First-principles data

monoclinic GaAlO3 / DFT-HSE06 / theoretical smallest direct band-gap energy E_g,dir: 5.55 eV; vs lab value: GaAlO3 (alloy, R-3c): band gap = 6.45 eV (film, XPS energy-loss onset)
trigonal Nd4O5Te [P-3m1] / DFT-HSE06 (remark: 4f levels left out) / theoretical smallest direct band-gap energy E_g,dir: 1.90 eV / theoretical band gap in the presence of spin-orbit coupling: 1.34 eV
K2Ba3HgAs2S2 [P-3m1] / DFT-r2SCAN / theoretical smallest direct band-gap energy E_g,dir: 1.63 eV
orthorhombic RbVN2 [Pbca] / DFT-HSE06 / theoretical smallest direct band-gap energy E_g,dir: 1.51 eV
tetragonal Be2SiC2 [P4_2/nmc] / DFT-r2SCAN / theoretical smallest direct band-gap energy E_g,dir: 1.40 eV
monoclinic InAl2Te3 [C2/m] / HSE06+D3 / theoretical smallest direct band-gap energy E_g,dir: 1.71 eV / D_calc: 4.93 g/cc
2H-SiC [P63mc] / DFT-HSE06 / theoretical smallest direct band-gap energy E_g,dir: 5.07 eV; vs lab value: SiC (cubic, F-43m): smallest direct gap = 6.0 eV (300 K)
benitoite (BaTiSi3O9) / DFT-HSE06 / theoretical smallest direct band-gap energy E_g,dir: 5.06 eV / theoretical band gap in the presence of spin-orbit coupling: 5.04 eV
cubic NaLi2Sb [Fm-3m] / DFT-HSE06 / theoretical smallest direct band-gap energy E_g,dir: 2.44 eV / theoretical band gap in the presence of spin-orbit coupling: 1.01 eV / D_calc: 3.36 g/cc / decomposition energy (negative if stable): -10 meV/atom
cubic Bi4Ti3O12 [I-43d] / DFT-HSE06 / theoretical smallest direct band-gap energy E_g,dir: 5.16 eV / theoretical band gap in the presence of spin-orbit coupling: 4.35 eV; vs lab value: Bi4Ti3O12 (phase not stated): band gap = 3.1 eV
rock-salt CaO / DFT-HSE06 / theoretical smallest direct band-gap energy E_g,dir: 5.73 eV / D_calc: 3.37 g/cc / decomposition energy (negative if stable): -919 meV/atom; vs lab value: smallest direct gap = 7.08 eV (assigned to Γ though others put the least direct gap at X, at an unstated temperature), density = 3.32 g/cm³ (293 K, approximate)
tetragonal CaGd2Al4SiO12 [I4_1/acd] / DFT-HSE06 / theoretical smallest direct band-gap energy E_g,dir: 6.39 eV
rhombohedral W2O3(BO3)2 [R-3c] / DFT-HSE06 / theoretical smallest direct band-gap energy E_g,dir: 3.35 eV
tetragonal Be2SiO4 [I-42d] / DFT-r2SCAN / theoretical smallest direct band-gap energy E_g,dir: 6.99 eV; vs lab value: Be2SiO4 (R-3): band gap = 8.5 eV (single crystal, 300 K, estimate from VUV reflection and luminescence excitation spectra)
stannite Cu2ZnSiTe4 / DFT-HSE06 / theoretical smallest direct band-gap energy E_g,dir: 1.11 eV / theoretical band gap in the presence of spin-orbit coupling: 0.80 eV; vs lab value: band gap = 1.47 eV (tetragonal)
NaAgAl2F8 [P21/m] / DFT-HSE06 / theoretical smallest direct band-gap energy E_g,dir: 5.24 eV / theoretical band gap in the presence of spin-orbit coupling: 5.17 eV / D_calc: 3.77 g/cc / decomposition energy (negative if stable): 2 meV/atom
SnSi2Se4S2 [Ibam] / DFT-HSE06 / theoretical smallest direct band-gap energy E_g,dir: 3.00 eV / theoretical band gap in the presence of spin-orbit coupling: 2.73 eV
monoclinic GdSnTaO6 [P2_1/c] / DFT-HSE06 / theoretical smallest direct band-gap energy E_g,dir: 4.65 eV
tetragonal Mg13Zn4O17 [I4/m] / DFT-HSE06 / theoretical smallest direct band-gap energy E_g,dir: 5.14 eV / D_calc: 4.41 g/cc / decomposition energy (negative if stable): 28 meV/atom
rock-salt MnO [Fm-3m] / r²SCAN+rVV10 / theoretical smallest direct band-gap energy E_g,dir: 2.33 eV
SrSc2Se4 [P2/m], no spin / HSEsol / theoretical smallest direct band-gap energy E_g,dir: 1.48 eV / D_calc: 4.43 g/cc
monoclinic CuBeGa2Si3BN8 [Pc] / DFT-HSE06 / theoretical smallest direct band-gap energy E_g,dir: 4.04 eV / D_calc: 4.71 g/cc
tetragonal CuGaSiTe4 [I-4] / DFT-HSE06 / theoretical smallest direct band-gap energy E_g,dir: 2.10 eV / theoretical band gap in the presence of spin-orbit coupling: 1.39 eV / D_calc: 5.48 g/cc / decomposition energy (negative if stable): 12 meV/atom; vs lab value: CuGaSiTe4 (tetragonal): density = 5.32 g/cm³ (experimental density)
trigonal ordered Ge0.025Si0.975C [P3m1] / DFT-HSE06 / theoretical smallest direct band-gap energy E_g,dir: 3.89 eV
tetragonal SrMnGe [P4/nmm] / DFT-HSE06 / theoretical smallest direct band-gap energy E_g,dir: 0.30 eV
Li2MgGeSe4 [Pmn21] / DFT-HSE06 / theoretical smallest direct band-gap energy E_g,dir: 2.88 eV / theoretical band gap in the presence of spin-orbit coupling: 2.75 eV
tetragonal CaSnTe2 [P4/mmm] / DFT-HSE06 / theoretical smallest direct band-gap energy E_g,dir: 0.51 eV / theoretical band gap in the presence of spin-orbit coupling: 0.26 eV
trigonal K5Ti4O6F9 [P-3m1] / DFT-HSE06 / theoretical smallest direct band-gap energy E_g,dir: 4.44 eV / D_calc: 3.39 g/cc
orthorhombic Y3GaO6 [Cmc2_1] / DFT-HSE06 / theoretical smallest direct band-gap energy E_g,dir: 5.60 eV / D_calc: 5.44 g/cc / decomposition energy (negative if stable): 6 meV/atom; vs lab value: band gap = 5.49 eV (powder, UV-visible absorption)
orthorhombic Ni7Al2O10 [Pmma] / r²SCAN+U / theoretical smallest direct band-gap energy E_g,dir: 3.65 eV
Ba3PtO4 [Cmm2] / HSEsol / theoretical smallest direct band-gap energy E_g,dir: 1.22 eV / theoretical band gap in the presence of spin-orbit coupling: 1.09 eV / D_calc: 7.73 g/cc / decomposition energy (negative if stable): 46 meV/atom
triclinic Y3BiO7 [P-1] / DFT-HSE06 / theoretical smallest direct band-gap energy E_g,dir: 3.16 eV